Simulation summary

According to PET-OMAD-S (machine-learned potential), La<sub>4</sub>Ag<sub>3</sub>Zn (P4/mmm, No. 123) (at 8 GPa) (remark: doubtful: it relaxed to a cell whose proportions differ from the given one's by over 8%) has a wavenumber of the lowest-lying optical phonon at the Brillouin zone centre (negative if imaginary) of 43.44 cm^-1. According to rVV10, ordered Ta<sub>0.25</sub>Nb<sub>0.75</sub>Se<sub>2</sub> (R-3m, No. 166) has an elastic stiffness constant C<sub>33</sub> of 54.56 GPa, an elastic stiffness constant C<sub>44</sub> of 5.70 GPa, a highest zone-center phonon frequency of the computed cell of 284.0 cm^-1, an excess enthalpy over a mechanical mixture of R-3m TaSe<sub>2</sub> and R-3m NbSe<sub>2</sub> of -1.404 meV/atom and a VRH Poisson's ratio of 0.298. According to PET-OMat-S+D3(BJ) (machine-learned potential), InGaSe<sub>2</sub>Te (Cm, No. 8) (-0.75% biaxial strain in the (001) plane) has an energy relative to the unstrained structure of 0.709 meV/atom and a half-trace of the in-plane stress tensor (compression negative) of -0.575 GPa. At the HSE level, CuInSn (R-3m, No. 166) shows an average DOS within approximately ±0.2 eV of the Fermi level of 0.312 states/eV per atom. At the HSE level, NiAl<sub>2</sub> (Fm-3m, No. 225) shows a V/N of 15 Å^3/atom. According to G0W0+BSE, macedonite (PbTiO<sub>3</sub>) (+1% biaxial strain in the (110) plane) has an E<sub>B</sub> of the lowest-lying direct exciton of 0.339 eV and a BSE refractive index at 589 nm of 2.407. Measurements on unstrained PbTiO3 (P4mm) find a refractive index of 2.668 (ceramic, at 633 nm, 300 K, ellipsometry). According to LDA, Ta<sub>2</sub>AlC MAX phase (P6<sub>3</sub>/mmc, No. 194) has a V/N of 14 Å^3/atom. According to optPBE-vdW, Fe<sub>3</sub>MgSn<sub>2</sub> (P6/mmm, No. 191) has a magnetization M of 0.9 μB per atom. According to GGA-PBEsol, Ti<sub>3</sub>VC<sub>2</sub>Sb<sub>2</sub> (P3m1, No. 156) has an electrical resistivity at 300 K of 20 micro-ohm cm. At the QSGW level, high-cristobalite AlPO<sub>4</sub> shows a computed VBM–CBM gap of 10.2 eV. When AlPO4 (phase not stated) is measured, the optical gap is 8.1 eV. According to GGA-PBEsol, Ti3CuN2 (P63/mmc) has a V/N of 11 Å^3/atom. At the GGA-PBEsol level, c-BP (-1% biaxial strain in the (110) plane) shows a wavenumber of the lowest-lying optical phonon at the Brillouin zone centre (negative if imaginary) of 819.4 cm^-1, an average lattice thermal conductivity at 300 K of 553.5 W/mK and a directionally averaged lattice thermal conductivity at 300 K without isotope scattering of 624.5 W/mK. In the lab, unstrained BP (F-43m) shows a thermal conductivity of 490 W/(m K). At the MACE-MPA-0 (machine-learned potential) level, Mg<sub>2</sub>LaGdSc<sub>4</sub>Pt<sub>4</sub> (C2/m, No. 12) shows a V/N of 22 Å^3/atom. At the LDA level, Lu<sub>3</sub>SeP<sub>2</sub> (Immm, No. 71) shows an E<sub>form</sub> of -1.7 eV/atom. According to HSE, Na<sub>2</sub>SiS<sub>3</sub> (Cmc2<sub>1</sub>, No. 36) has a computed lowest direct bandgap of 4.289 eV. At the PET-OMat-S (machine-learned potential) level, FeRh<sub>4</sub> (I4/m, No. 87) (remark: not the ground state) shows a V/N of 13 Å^3/atom.